Simulation summary

At the bond-order (force field) level, rhombohedral Cd$_4$SeTe$_3$ (space group R3m, No. 160) (ε$_{biax}$ = +1% in the (10$\bar{1}$0) plane) shows a volume of 32.7 Å³ per atom.

According to GFN1-xTB (tight binding), hexagonal boron phosphide (space group P$\bar{6}$m2, No. 187) (ε$_{biax}$ = +1% in the (0001) plane) has a volume of 16.2 Å³ per atom. In experiments on unstrained BP (F-43m), the volume is 11.68 Å³/atom (diffraction).

According to PBE, tetragonal Li$_2$TaAsO$_6$ (space group P4/m, No. 83) has a volume of 10.5 Å³ per atom.

According to r2SCAN, trigonal MgZn$_3$O$_4$ (space group P3m1, No. 156) (ε$_{biax}$ = -1.6% in the (0001) plane) has a volume of 11.7 Å³ per atom.

According to LDA, hexagonal TiSiC$_2$ (space group P6$_3$mc, No. 186) has a volume of 11.3 Å³ per atom.

According to GFN1-xTB (tight binding), orthorhombic TaNbW$_2$Se$_8$ (space group Pmm2, No. 25) (ε$_{biax}$ = -2.4% in the (010) plane) has a volume of 17.7 Å³ per atom.

At the PET-OMat-S (machine-learned potential) level, monoclinic CoPd (space group C2/m, No. 12) (ε$_{biax}$ = +1% in the (100) plane) shows a volume of 13.5 Å³ per atom.

At the PBEsol level, YScGa4N6 (space group Cm) shows a volume of 12.7 Å³ per atom.